Computed values

* ordered Mg0.25Zn0.75O(010) surface (Cm), 6.5-Å-thick slab: RPBE (remark: doubtful: it includes the strain energy of another functional's geometry) E_surf 1.12 J/m^2
* ordered In0.5Ga0.5Se0.5Te0.5 (R3m), ultrathin sheet, 2-layer slab: PBE+D3(BJ) energy of cleavage 0.34 J/m^2
* ordered Ga0.5Al0.5Sb(11-20) surface (P3m1), 4.3-Å-thick slab: PBE ionisation energy 5.21 eV
* KMo2AgC2 (P-6m2), neutral vacant Mo site (Va_Mo), supercell of 24 atoms: PBE mean density of states in a window of roughly ±0.4 eV centred on EF 0.582 states/eV per atom
* TaNbN2 (P-6m2), C substituting for N, 1 in 18: PBEsol a 2.958 Å, unit-cell edge length c 5.523 Å, average bond length at the dopant site (6 nearest neighbors) 2.186 Å, relative change in mean atomic volume 0.196 %
* WMo6(110) surface (C2/m), 4.3-Å-thick slab: PET-OMAD-S (machine-learned potential) E_surf 3.13 J/m^2
* ordered Sn0.5Ge0.5S0.5Te0.5(010) surface (Cm), 4.2-Å-thick slab: PBE theoretical smallest direct gap 1.337 eV
* tetragonal WO3 (P4/ncc): PET-OMat-S (machine-learned potential) (remark: doubtful) cell volume per atom 14.3 Å³/atom; vs measured: volume 13.74 Å³/atom (diffraction)
* ordered Be3Zn0.5Cd0.5O4 (Imm2): MACE-MPA-0+D3(BJ) (machine-learned potential) E_f -2.31 eV atom⁻¹
* InPS4 (I-4), Si dopant on a P site (Si_P), 1 of 5 replaced: PBEsol (remark: doubtful: it includes the strain energy of another functional's geometry) ΔE_sub 0.06 eV
* InGaAlP3(11-20) surface (P3m1), 6.0-Å-thick slab: WC ionisation energy 5.51 eV
* GeBi4Te7 (P-3m1), neutral vacant Bi site (Va_Bi) (site 1 of 2), relative to the pure elements, supercell of 36 atoms: rVV10 (remark: doubtful) ΔEf 2.43 eV